Compound, Symmetry, Case, Functional, Remark, Theoretical direct band gap [eV], experimental value
Na3WO4Cl, P4/nmm, -, HSE06+D3, -, 6.41, -
cubic BSb, -, on the r2SCAN structure, r²SCANh, -, 3.40, -
Ge1 O4 Zn2, "R-3, #148", -, HSE06, -, 4.05, band gap = 4.6 eV (willemite)
ThO2, Fm-3m, -, B3LYP, -, 6.54, "band gap = 5.4 eV (fluorite (cubic), single crystal, spectroscopic ellipsometry)"
rhombohedral Bi2Te3, R-3m, on the r2SCAN+rVV10 structure, HSE06, -, 0.86, smallest direct gap = 0.18 eV
chalcopyrite ZnGeAs2, I-42d, -, B3LYP, -, 0.77, "band gap = 1.15 eV (chalcopyrite, 300 K)"
In2 Li2 S6 Si1, "Cc, #9", -, PBE0, -, 4.00, band gap = 3.61 eV (powder)
CdCr2Se4 spinel, -, -, revTPSS, -, 0.61, "band gap = 1.3 eV (spinel, 298 K, approximate)"
2H-MoSe2, "P63/mmc, #194", on the r2SCAN+rVV10 structure, QSGW, -, 1.81, "smallest direct gap = 1.57 eV (300 K, A exciton transition energy, exciton binding not added)"
demicheleite-(Cl) (BiSCl), Pnma, on the r2SCAN+rVV10 structure, HSE06, it relaxed far from the starting structure, 2.65, band gap = 1.89 eV (experimental value quoted from Springer Materials)
chromium fluoride (CrF3), "R-3c, #167", -, SCAN, -, 3.32, -
orthorhombic HoCoO3, -, on the r2SCAN+U structure, HISS, 4f levels left out, 4.18, -
calcite-type GaBO3, "R-3c, #167", -, MS2, -, 4.51, -
copper tin sulfide (Cu2SnS3), "Cc, #9", -, r²SCAN0, -, 1.70, -
silver tantalum oxide (AgTaO3), "R3c, #161", -, HSEsol, -, 3.43, -
olivine Mg2SiO4, -, on the r2SCAN structure, G0W0@r²SCAN, -, 8.36, "band gap = 8.7 eV (forsterite, 300 K, normal-incidence specular reflectance)"
K3B6O10Br, R3m, on the r2SCAN structure, r²SCAN0, -, 7.69, -
rhombohedral B4C, -, on the r2SCAN structure, evGW0, -, 2.82, "band gap = 2.1 eV (rhombohedral, 298 K, listed as direct)"
yttrium vanadium oxide (YVO4), "I41/amd, #141", on the r2SCAN structure, an optimally tuned hybrid with spin-orbit coupling, -, 5.17, band gap = 3.8 eV
α-P4S3, "Pnma, #62", -, r²SCAN+D4, -, 2.74, -
CaB4O7, P21/c, -, revTPSS, -, 5.99, -
I4 Si1, "Pa-3, #205", -, B3LYP, it relaxed far from the starting structure, 4.37, -
defect chalcopyrite ZnGa2S4, I-4, -, r²SCAN-L, -, 2.64, -
bytízite (Cu3SbSe3), -, -, r2SCAN, -, 0.88, -